r2SCAN predicts that iron digermanide (FeGe2) (I4/mcm, tetragonal) (ε_[001] = -1.6%, uniaxial) has a calculated band gap of 0.00 eV. As measured, unstrained FeGe2 (I4/mcm) has a band gap of 0 eV (metallic, no gap).
TM predicts that ScAuPb (F-43m) has a volume of 23.4 Å³ per atom.